First-principles data

formula	symmetry	system	method	remark	average volume per atom [Å³ per atom]	measured
Pd2PtNi5	Cmmm, No. 65	-	EAM (force field)	-	12.3	-
K2PbBrF6	Fm-3m, No. 225	-	r2SCAN	-	22.5	-
CrSi	P213	-	AM05	doubtful	11.7	volume = 12.33 Å³/atom (diffraction)
LuBiAl2O6	P4/mmm, No. 123	at 5 GPa	MACE-MPA-0+D3(BJ) (machine-learned potential)	-	10.0	-
copper (Cu)	-	-	PBEsol	-	11.3	volume = 11.81 Å³/atom (diffraction)
InGa3AlN5	Cm, No. 8	-	GFN1-xTB (tight binding)	-	13.5	-
InGaPSb	P3m1	-0.8% biaxial strain in the (0001) plane	PBE	-	28.0	-
Li7Sn2	Cmmm, No. 65	-	PBEsol	-	17.2	volume = 17.84 Å³/atom (diffraction)
Zr2SSe3	C2, No. 5	-	PBE	-	34.3	-
In3AlO6	R3	-3.6% biaxial strain in the (0001) plane	r2SCAN	-	11.1	-
Zn2SeTe	R3m	+2% uniaxial strain along [0001]	r2SCAN	-	25.7	-
GaZr	P-6m2, No. 187	-	PET-MAD-S 1.6 (machine-learned potential)	-	19.7	GaZr (I41/amd): volume = 19.20 Å³/atom (diffraction)
Hf3Mo3C2N4	P-3m1, No. 164	at 5 GPa	SevenNet-0 (machine-learned potential)	-	11.2	-
perovskite-type rubidium niobate	Amm2, No. 38	-	MACE-MPA-0 (machine-learned potential)	-	14.6	volume = 13.63 Å³/atom (300 K, diffraction)
AuCrTe2	P-3m1, No. 164	-	PET-OMat-S (machine-learned potential)	-	23.7	-
Fe3CoNi	Fmm2	-2.4% biaxial strain in the (100) plane	MEAM (force field)	-	11.5	-
NbWMoS6	Cm, No. 8	-	r2SCAN+D3(BJ)	-	18.2	-
AgTaN2	R-3m	-	PET-OMAD-S (machine-learned potential)	-	12.2	-
IrPt2NiSi4	Pm, No. 6	-3% biaxial strain in the (100) plane	PET-OMat-S (machine-learned potential)	-	13.9	-
Zn3S2Se	P3m1	at 3 GPa	Stillinger-Weber (force field)	-	20.2	-
CuPt-type InAlP2	-	-	PET-MAD-S 1.6 (machine-learned potential)	-	23.0	-
cubic double perovskite BYNO	-	-	PET-OMat-S+D3(BJ) (machine-learned potential)	-	15.3	volume = 14.99 Å³/atom (diffraction)
nickel monosilicide (NiSi)	P4/mmm, No. 123	-	PET-MAD-S 1.6 (machine-learned potential)	-	10.9	NiSi (Pnma): volume = 12.15 Å³/atom (diffraction)
β-AgMgSb	P4/nmm, No. 129	-	r2SCAN+D4	-	22.1	AgMgSb (I-4c2): volume = 22.27 Å³/atom (diffraction)
CsY2CAs	P4mm	-0.5% biaxial strain in the (001) plane	PBE	-	34.8	-
tin carbide (SnC)	R3m, No. 160	-	PBE	-	16.4	-
GeSi3	P3m1, No. 156	+2% biaxial strain in the (10-10) plane	SevenNet-0 (machine-learned potential)	-	21.8	-
CaAgAs	P-62m, No. 189	+1.6% biaxial strain in the (0001) plane	PBE+D3(BJ)	-	21.3	unstrained CaAgAs (P-62m): volume = 21.32 Å³/atom (diffraction)
Sn2GeSe3	P-3m1	-1.5% biaxial strain in the (0001) plane	PBE	-	25.7	-
Ti2SiN	R-3m, No. 166	+1.5% biaxial strain in the (11-20) plane	PET-OMat-S (machine-learned potential)	-	12.8	-
Sc5InAlN7	Cm, No. 8	-1.6% biaxial strain in the (001) plane	PET-OMat-S (machine-learned potential)	-	11.1	-
SiGe	Cm, No. 8	+1.5% uniaxial strain along [100]	PET-OMat-S (machine-learned potential)	-	23.9	-